{"compound": "V", "space_group": "Im-3m", "method": "r2SCAN", "cell volume per atom [Å3/atom]": 13.3, "experimental value": "volume 13.88 Å³/atom (diffraction)"}
{"compound": "cubic SnPdNi2", "space_group": "Fm-3m", "system": "on the lattice of Ni2AuSn", "method": "PBE", "N(E_F) [states/eV per atom]": 0.663, "average Fermi velocity [10⁵ m/s]": 5.275, "C11 [GPa]": 115.4, "C12 [GPa]": 125.9, "C44 [GPa]": 67.06}
{"compound": "monoclinic AlGaSb2", "space_group": "Cm", "method": "SCAN", "calculated band gap E_g [eV]": 0.77}
{"compound": "monoclinic In2Na2S3", "space_group": "C2/m", "system": "+1.6% biaxial strain in the (010) plane", "method": "PET-MAD-S 1.6 (machine-learned potential)", "total energy per atom referenced to zero strain [meV atom⁻¹]": 2.602, "avg. in-plane stress (+ = tension) [GPa]": 1.055}